Simulation summary

| formula | space group | case | method | remark | result | expt. |
|---|---|---|---|---|---|---|
| wurtzite cadmium telluride | - | - | MACE-MPA-0+D3(BJ) (machine-learned potential) | - | mean atomic volume 35.1 A^3/atom | CdTe (F-43m): volume = 34.01 Å³/atom (diffraction) |
| LiOH | P4/nmm | +0.75% uniaxial strain along [100] | PBE+D3 | - | calculated VBM–CBM gap 4.23 eV | - |
| CsCl-type ruthenium monosilicide | Pm-3m, cubic | - | RPBE | - | DOS within ~0.2 eV of EF 0.129 states/eV per atom; VRH shear modulus G 102.7 GPa; Young's modulus (Voigt–Reuss–Hill average) 270.9 GPa; C11 483.3 GPa; C12 131.4 GPa; C44 70.52 GPa | - |
| magnesium metastannate (MgSnO3) | Pm-3m, cubic | - | DFT-PBE | - | calculated VBM–CBM gap 0.86 eV | MgSnO3 (phase not stated): optical gap = 3.38 eV (film, direct allowed, spray-deposited from 1:1 Mg:Sn solution, annealed at 500 C, Tauc plot) |
| WTiMo2Te8 | Pm, monoclinic | - | r2SCAN+rVV10 | - | DOS within ~0.4 eV of EF 0.390 states/eV per atom | - |
| β-quartz germanium oxide | P6_222, hexagonal | - | vdW-DF2 | - | calculated minimum vertical band gap 2.689 eV | GeO2 (rutile, P42/mnm): band gap = 4.68 eV |
| PbSi2N4 | I-42d, tetragonal | - | HSE06@PBE | - | calculated minimum vertical band gap 2.107 eV | - |
| BiSbSe3 | Pnma, orthorhombic | -3% strain along the [010] axis, no transverse cell relaxation | DFT (LDA) | - | energy difference ΔE with respect to the unstrained lattice 6.719 meV atom⁻¹; uniaxial stress (tension positive) -2.779 GPa | - |
| L12 Fe3Ga | Pm-3m, cubic | nonmagnetic calculation | PW91 | - | calculated VBM–CBM gap 0.00 eV | - |
| MnNbCl6 | P-31m | - | DFT (LDA) | - | calculated VBM–CBM gap 0.00 eV | - |
| antifluorite rubidium selenide | Fm-3m, cubic | - | DFT-PBE | - | calculated VBM–CBM gap 1.90 eV | - |
| magnesium tin nitride (MgSnN2) | P3m1, trigonal | - | DFT-PBEsol | - | mass density 5.056 g cm⁻³; ⟨dNN⟩ 2.046 Å; lattice parameter along the a axis 3.420 Å; c-axis lattice parameter 5.545 Å; Sn-site bond distance averaged over the first neighbor shell 1.993 Å | - |
| Ti3VO8 | C2/m | +0.75% biaxial strain in the (100) plane | MACE-MPA-0 (machine-learned potential) | - | mean atomic volume 10.7 A^3/atom | - |
| MgZn3O4 | P3m1 | +1% biaxial strain in the (0001) plane | DFT-PBEsol | - | out-of-plane strain normal to (0001) -1.079 % | - |
| boron nitride (BN) | Fmm2, orthorhombic | under biaxial strain of -3.6% in the (010) plane | rev-vdW-DF2 | - | first-shell N bond distance (max.) 1.397 Å; out-of-plane strain normal to (010) -0.411 % | - |
| TiCu | P-6m2 | - | DFT-PBEsol | - | DOS within ~0.2 eV of EF 1.073 states/eV per atom; mean carrier speed at the Fermi energy 2.931 10⁵ m/s | - |
| LaSbRu2O6 | R3 | - | DFT-PBEsol | doubtful: it includes the strain energy of another functional's geometry | ΔHf -1.57 eV atom⁻¹ | - |
| Be3ZnS2Se2 | I4/mmm, tetragonal | - | DFT-PBE | - | mass density 4.364 g cm⁻³; ⟨dNN⟩ 2.357 Å; lattice parameter along the a axis 4.982 Å; c-axis lattice parameter 9.645 Å; avg. NN distance at the Be site (6 neighbors) 2.448 Å | - |
| Ba2ZrTaO6 | P4/mmm, tetragonal | - | DFT-PBEsol | - | lowest Γ-point phonon frequency excluding acoustic modes (imaginary reported as negative) 93.18 cm^-1 | - |
| Zn2SeTe | R3m | +2% uniaxial strain along [0001] | PBE0@PBE | - | calculated VBM–CBM gap 2.01 eV | unstrained ZnSe0.5Te0.5 (alloy, F-43m): band gap = 2.12 eV |
| RuCo2NiSi8 | R3m, rhombohedral | -3% strain along the [0001] axis, no transverse cell relaxation | DFT-PBE | - | ⟨dNN⟩ 2.289 Å; shortest center-to-vertex distance in the Co coordination polyhedron 2.229 Å; first-shell Co bond distance (max.) 2.330 Å | - |
| InGa5P6 | Cm, monoclinic | - | DFT-PBE | without LO-TO splitting | highest Γ-point phonon frequency 366 cm^-1 | - |
| Ta2N2PF | Pc, monoclinic | - | r2SCAN+rVV10 | - | DOS within ~0.4 eV of EF 0.272 states/eV per atom | - |
| Ge2Si | P3m1, trigonal | - | DFT (LDA) | - | elastic Debye temperature θD 430.7 K | - |
| HfTaNbC3 | P3m1 | - | LAK | - | DOS within ~0.4 eV of EF 0.257 states/eV per atom | - |
| Ti2AlN | P6_3/mmc, hexagonal | under biaxial strain of -1% in the (10-10) plane | DFT-r2SCAN | - | DOS within ~0.2 eV of EF 0.439 states/eV per atom | - |
| Ga2AlN3 | P63mc | - | DFT-PBEsol | - | mean atomic volume 11.2 A^3/atom | - |
| KCdI3 | Pm-3m, cubic | at p = 4 GPa | CHGNet 0.3.0 (machine-learned potential) | - | mean atomic volume 37.2 A^3/atom | - |
| LaYAl2O6 | Imm2 | -4.5% uniaxial strain along [001], other dimensions held | DFT-PBEsol | - | ⟨dNN⟩ 1.942 Å; shortest center-to-vertex distance in the Al coordination polyhedron 1.851 Å; first-shell Al bond distance (max.) 1.908 Å | - |
| Ag3Sb | Pmm2 | +2% biaxial strain in the (100) plane, other dimensions held | DFT-r2SCAN | - | ⟨dNN⟩ 2.956 Å; shortest center-to-vertex distance in the Ag coordination polyhedron 2.935 Å; first-shell Ag bond distance (max.) 3.283 Å | - |
| IrCu2Al3 | Fmm2, orthorhombic | - | LAK | doubtful: it includes the strain energy of another functional's geometry | ΔHf -0.24 eV atom⁻¹ | - |
| Fe8Co7Ni | P4/mmm, tetragonal | under biaxial strain of -2% in the (001) plane | DFT-PBE | - | mean atomic volume 11.4 A^3/atom | - |